DFT results

CsBaPuCl6 (P-31c) by HSE06 hybrid DFT => computed smallest direct gap 3.73 eV
Cs2KTl3Cl6 (cesium potassium thallium chloride) (C2/m) by HSE06 hybrid DFT => computed smallest direct gap 4.73 eV, computed SOC-corrected band gap 4.26 eV, computed smallest direct gap including spin–orbit coupling (SOC) 4.49 eV
Sr3Al2O6 (strontium aluminum oxide) (I4/mmm) by HSE06 hybrid DFT => computed smallest direct gap 3.86 eV, computed SOC-corrected band gap 3.64 eV; vs experiment: Sr3Al2O6 (Pa-3): band gap 6.3 eV
Rb2CeSe3 (rubidium cerium selenide) (C2/m) by HSE06 hybrid DFT => computed smallest direct gap 1.91 eV, computed SOC-corrected band gap 1.83 eV
BaSb2O6 (P-31m) by GW (G0W0@r2SCAN) => computed smallest direct gap 5.79 eV, QP weight at the VBM 0.78, Z factor at the conduction band edge 0.84, computed SOC-corrected band gap 5.66 eV, computed smallest direct gap including spin–orbit coupling (SOC) 5.77 eV
C4H5O3F3 (C2) by HSE06 hybrid DFT => computed smallest direct gap 7.04 eV, computed SOC-corrected band gap 6.97 eV
ZnVO(PO4) (C2/c) by HSE06 hybrid DFT => computed smallest direct gap 2.83 eV
ScInCrF6 (scandium indium chromium fluoride) (C2) by HSE06 hybrid DFT => computed smallest direct gap 4.20 eV
CdZnTeSe (P3m1) by r2SCAN+rVV10 => computed smallest direct gap 0.33 eV, computed SOC-corrected band gap 0.07 eV
Mg2P2Se6 (R-3) by r2SCAN+rVV10 => computed smallest direct gap 2.44 eV
Sr2RhH5 (I4mm) by r2SCAN meta-GGA => computed smallest direct gap 0.83 eV
CsUO3F (P21/m) by HSE06 hybrid DFT => computed smallest direct gap 4.07 eV, computed SOC-corrected band gap 3.52 eV, computed smallest direct gap including spin–orbit coupling (SOC) 3.60 eV
K2TlRuCl6 (potassium thallium ruthenium chloride) (P-1) by HSE06 hybrid DFT => computed smallest direct gap 2.03 eV
MgSb2F8 (C2/m) by HSE06 hybrid DFT => computed smallest direct gap 5.34 eV, computed SOC-corrected band gap 5.28 eV, computed smallest direct gap including spin–orbit coupling (SOC) 5.28 eV
K3Ag2O4 (potassium silver oxide) (Cmcm) by HSE06 hybrid DFT => computed smallest direct gap 2.10 eV
CuSiO3·H2O (R-3) by HSE06 hybrid DFT => computed smallest direct gap 4.39 eV; vs experiment: band gap 3.8 eV (rhombohedral dioptase, hexahydrate, powder, 300 K, UV-VIS reflectance)
C24H32Cl4N8O2Pt (P-1) by HSE06 hybrid DFT => computed smallest direct gap 2.86 eV, computed SOC-corrected band gap 2.91 eV, computed smallest direct gap including spin–orbit coupling (SOC) 2.91 eV
RaTa2V2O11 (radium tantalum vanadium oxide) (R-3m) by HSE06 hybrid DFT => computed smallest direct gap 4.10 eV, computed SOC-corrected band gap 4.00 eV, computed smallest direct gap including spin–orbit coupling (SOC) 4.00 eV
Pm2TeS2 (P-3m1) by HSE06 hybrid DFT (remark: 4f levels left out) => computed smallest direct gap 2.76 eV, computed SOC-corrected band gap 2.27 eV, computed smallest direct gap including spin–orbit coupling (SOC) 2.65 eV
V2Ru3Si2 (vanadium ruthenium silicide) (R3m) by HSE06 hybrid DFT => computed smallest direct gap 1.40 eV, computed SOC-corrected band gap 0.74 eV, computed smallest direct gap including spin–orbit coupling (SOC) 1.37 eV
Rb4SnSiS6 (Cm) by HSE06 hybrid DFT => computed smallest direct gap 3.46 eV, computed SOC-corrected band gap 3.46 eV, computed smallest direct gap including spin–orbit coupling (SOC) 3.46 eV
BaMnSi3O9 (P-6c2) by HSE06 hybrid DFT => computed smallest direct gap 4.12 eV
FrCo3O6 (francium cobalt oxide) (C2/m) by HSE06 hybrid DFT => computed smallest direct gap 2.69 eV, computed SOC-corrected band gap 2.63 eV
Na2Sr7Al6F34 (C2/m) by HSE06 hybrid DFT => computed smallest direct gap 9.53 eV, computed SOC-corrected band gap 9.53 eV
Cu2HgO4 (copper mercury oxide) (I41/amd) by HSE06 hybrid DFT => computed smallest direct gap 2.57 eV, computed SOC-corrected band gap 2.09 eV, computed smallest direct gap including spin–orbit coupling (SOC) 2.55 eV
TlCa2TaO6 (thallium calcium tantalum oxide) (R3) by HSE06 hybrid DFT => computed smallest direct gap 4.18 eV, computed SOC-corrected band gap 3.93 eV, computed smallest direct gap including spin–orbit coupling (SOC) 4.18 eV
delafossite AuAlO2 (R-3m) by r2SCAN meta-GGA => computed smallest direct gap 2.21 eV, computed SOC-corrected band gap 0.89 eV
SmBr2F (R3m) by HSE06 hybrid DFT (remark: 4f levels left out) => computed smallest direct gap 4.97 eV
C4H18Cl2CuN10O2 (P-1) by r2SCAN+rVV10 => computed smallest direct gap 2.00 eV
Y2AlVO6 (yttrium aluminum vanadium oxide) (P21/c) by HSE06 hybrid DFT => computed smallest direct gap 3.10 eV
HfP2S7 (Fddd) by HSE06 hybrid DFT => computed smallest direct gap 2.76 eV, computed SOC-corrected band gap 2.68 eV, computed smallest direct gap including spin–orbit coupling (SOC) 2.76 eV
BaPdH2Cl8 (P-1) by HSE06 hybrid DFT => computed smallest direct gap 2.59 eV, computed SOC-corrected band gap 2.52 eV